DFT results

hexagonal Ge2Sb2Te5 (P-3m1), +4.5% shear strain between [1-100] and [0001] / r2SCAN+rVV10 (remark: doubtful: the k-mesh, or the interpolation on it, may be too coarse) / density of states within about 0.2 eV of the Fermi energy: 0.102 states/eV per atom
SrCa4Ag5 (P4/mmm), -0.5% biaxial strain in the (001) plane / HSE / density of states within about 0.2 eV of the Fermi energy: 0.609 states/eV per atom
V4AuAsO2 (P-6m2), on the lattice of Ti4AuAsO2 / TASK / density of states within about 0.2 eV of the Fermi energy: 1.089 states/eV per atom
TaV2S4Se2 (P3m1) / r2SCAN-L / density of states within about 0.2 eV of the Fermi energy: 0.425 states/eV per atom / spin polarization near E_F: -34.26 % / maximum atom-resolved spin moment: 0.935 μB
La2P (I4/mmm), -0.75% equibiaxial strain in (001) / LDA / density of states within about 0.2 eV of the Fermi energy: 1.163 states/eV per atom / strain-induced change in total energy: 1.226 meV atom⁻¹ / avg. in-plane stress (+ = tension): -1.042 GPa
Sr2PtCd3Ga4 (P-4m2) / HSE / density of states within about 0.2 eV of the Fermi energy: 0.383 states/eV per atom
CoPd (P4/nmm) / LDA / density of states within about 0.2 eV of the Fermi energy: 0.973 states/eV per atom / mean Fermi velocity ⟨v_F⟩: 3.636 10⁵ m/s / spin polarization near E_F: -52.81 % / maximum atom-resolved spin moment: 1.790 μB / M_orb for the most magnetic atomic species: 0.078 μB; vs expt.: Co0.5Pd0.5 (alloy, Fm-3m): ordered moment 1.97 μB (for Co, magnetic diffuse neutron scattering)
TlFeSe2 (C2/m), -3% uniaxial strain along [010] / HSE03 (remark: not the ground state; doubtful: this method may have relaxed the cell to another structure than the given one) / density of states within about 0.2 eV of the Fermi energy: 0.311 states/eV per atom
Ti3Co2NiSi3 (Cm), +0.75% equibiaxial strain in (001) / r²SCAN / density of states within about 0.2 eV of the Fermi energy: 0.579 states/eV per atom / strain-induced change in total energy: 1.116 meV atom⁻¹ / avg. in-plane stress (+ = tension): 1.538 GPa
CaInVF6 (P312), under uniaxial strain of +2% in the [0001] direction, other dimensions fixed / TASK / density of states within about 0.2 eV of the Fermi energy: 0.660 states/eV per atom / spin polarization near E_F: 100 % / maximum atom-resolved spin moment: 1.993 μB
Co3Ga2In2 (R-3m), -1.5% equibiaxial strain in (10-10) / r²SCAN / density of states within about 0.2 eV of the Fermi energy: 0.812 states/eV per atom / strain-induced change in total energy: 4.756 meV atom⁻¹ / avg. in-plane stress (+ = tension): -3.275 GPa
LuTe (lutetium monotelluride) (P-6m2) / GGA-PBEsol / density of states within about 0.2 eV of the Fermi energy: 0.981 states/eV per atom / mean Fermi velocity ⟨v_F⟩: 3.815 10⁵ m/s